BaAgSi3 (space group I4mm) by optB88-vdW => average DOS within approximately ±0.2 eV of the Fermi level 0.247 states/eV per atom
orthorhombic ordered HgTe$_{0.5}$Se$_{0.5}$ (space group Pmn2$_1$, #31) by HSE06+D3(BJ) => theoretical band-gap energy 0.7 eV
monoclinic AuPd$_7$ (space group C2/m, #12) by DFT (PBEsol) => average DOS within approximately ±0.4 eV of the Fermi level 1.643 states/eV per atom, highest Γ-point phonon frequency of the simulation cell 222.5 cm-1, mixing energy relative to Pd and Au in the P63/mmc structure -15.45 meV atom⁻¹
orthorhombic B$_2$C$_2$Mg (space group Pnnm, #58), at 15 GPa by DSH => theoretical E$_g$^dir 2.727 eV
monoclinic zirconium(IV) sulfide (space group C2/m, #12) by HSE06 hybrid DFT => theoretical E$_g$^dir 1.964 eV
tetragonal AuLaYZn (space group P4mm, #99) by DFT (PBEsol) => average DOS within approximately ±0.2 eV of the Fermi level 0.868 states/eV per atom, Fermi velocity averaged over the Fermi surface 3.079 10⁵ m/s, G$_{VRH}$ 28.57 GPa, Hill Young's modulus E$_H$ 75.51 GPa, C$_{11}$ 98.34 GPa, C$_{12}$ 59.51 GPa
pyrochlore scandium disilicate, at 2 GPa by HSE06 hybrid DFT => lattice constant a 9.247 Å, calculated density 4.336 g/cm3, average nearest-neighbour interatomic distance 1.835 Å, shortest Sc–neighbor distance in the first coordination shell 2.002 Å, largest Sc–ligand distance in the first coordination shell 2.002 Å, relative volume variation -0.726 % [experimental value: Sc2Si2O7 (Fd-3m) at ambient pressure: a = 9.287 Å (powder, X-ray diffraction); Sc2Si2O7 (pyrochlore, Fd-3m) at ambient pressure: density = 4.28 g/cm³]
trigonal CNTaTi (space group P31m, #157) by PET-OMat-S (machine-learned potential) => lowest zone-centre optic mode frequency (negative when imaginary) 123.1 cm-1
rhombohedral BiEr$_2$Te (space group R$\bar{3}$m, #166) by DFT (PBEsol) (remark: doubtful) => average DOS within approximately ±0.2 eV of the Fermi level 3.803 states/eV per atom
orthorhombic Al$_4$C$_2$MnRe$_3$Y$_2$ (space group Fmmm, #69), in the unit cell of Y$_2$MnFe$_3$Al$_4$C$_2$ by MACE-MPA-0 (machine-learned potential) => lowest zone-centre optic mode frequency (negative when imaginary) -27.57 cm-1
tetragonal H$_4$NNaS$_4$W (space group I$\bar{4}$, #82) by r2SCAN+D3(BJ) => theoretical E$_g$^dir 2.067 eV
orthorhombic STO (space group Imma, #74) by vdW-DF2 => average volume per atom 13 Å³ per atom [experimental value: SrTiO3 (Pm-3m): volume = 11.91 Å³/atom (diffraction)]
tetragonal strontium selenate (space group I4$_1$/a, #88), (001) plane strained biaxially by -1.5% by r2SCAN meta-GGA => lattice constant a 5.158 Å, cell length c 12.35 Å, calculated density 4.661 g/cm3, average nearest-neighbour interatomic distance 1.798 Å, shortest Se–neighbor distance in the first coordination shell 1.644 Å, largest Se–ligand distance in the first coordination shell 1.644 Å [experimental value: unstrained SrSeO4 (monoclinic, P21/c): density = 4.23 g/cm³]
tetragonal PtRh (space group P4/nmm, #129) by r2SCAN meta-GGA => average volume per atom 15 Å³ per atom
trigonal TaV$_5$ (space group P$\bar{3}$m1, #164) by PET-MAD-S 1.6 (machine-learned potential) => lowest zone-centre optic mode frequency (negative when imaginary) 141.3 cm-1
trigonal ordered Cd$_{0.625}$Hg$_{0.375}$S (space group P3m1, #156), (0001) plane strained biaxially by -3% by HSE06 hybrid DFT => average volume per atom 25 Å³ per atom
tetragonal CoGe$_2$Hf (space group P4/nmm, #129), (110) plane strained biaxially by +4.5% by HSE06 hybrid DFT => lowest zone-centre optic mode frequency (negative when imaginary) 76.92 cm-1
hexagonal BiInO$_2$ (space group P6$_3$/mmc, #194) by SevenNet-0 (machine-learned potential) => average volume per atom 17 Å³ per atom
rhombohedral molybdenum sesquioxide (space group R$\bar{3}$c, #167) by vdW-DF2 (remark: doubtful: it includes the strain energy of another functional's geometry) => ΔE$_f$ -2.0 eV per atom
Y2NiN2 (space group I4/mmm) by r2SCAN meta-GGA => ΔE$_f$ -1.5 eV per atom
Pb4CdS5 (space group R-3m) by DFT (PBEsol) => calculated density 7.498 g/cm3, average nearest-neighbour interatomic distance 2.881 Å, lattice constant a 4.103 Å, cell length c 50.18 Å, average distance from the S site to its 6 nearest neighbors 2.902 Å
CsNaSn2Cl6 (space group R3) by PET-MAD-S 1.6 (machine-learned potential) (remark: without LO-TO splitting) => maximum zone-center phonon frequency (no LO-TO splitting) 276 cm-1
cubic ordered Zn$_{0.75}$Cd$_{0.25}$S (space group P$\bar{4}$3m, #215) by r2SCAN+D4 => highest Γ-point phonon frequency of the simulation cell 328.3 cm-1, enthalpy of mixing ΔH$_{mix}$ from the F$\bar{4}$3m end members ZnS and CdS 17.08 meV atom⁻¹
P2O2Te (space group I4/mmm) by r2SCAN+D3(BJ)-ATM => average volume per atom 14 Å³ per atom
monoclinic rubidium carbodiimide (space group C2/m, #12) by MS0 => effective mass of electrons 0.60 m_e
RhPt3 (space group Pmmm) by SCAN+rVV10 => ΔE$_f$ 0.0 eV per atom
orthorhombic MoNb$_3$Ta$_2$ (space group Amm2, #38) by PBEsol+DMFT => theoretical band-gap energy 0.0 eV
trigonal Ca$_2$CoO$_3$ (space group P$\bar{3}$m1, #164), in the unit cell of Ca$_2$MnO$_3$ by r2SCAN+rVV10 => net magnetization 0.5 Bohr magnetons per atom
orthorhombic C$_4$InScZr$_2$ (space group Cmmm, #65) by r2SCAN meta-GGA => ΔE$_f$ -0.2 eV per atom
orthorhombic As$_5$Ga$_6$InSb$_2$ (space group Imm2, #44), at 1.5 GPa by PET-OMat-S (machine-learned potential) => lowest zone-centre optic mode frequency (negative when imaginary) 32.35 cm-1
rhombohedral ordered In$_{0.8}$Al$_{0.2}$As$_{0.6}$Sb$_{0.4}$ (space group R3m, #160) by DFT (PBEsol) => Debye temperature from elastic constants 228.5 K
rhombohedral zinc metasilicate (space group R32, #155) by DFT (PBEsol) => effective mass of electrons 0.32 m_e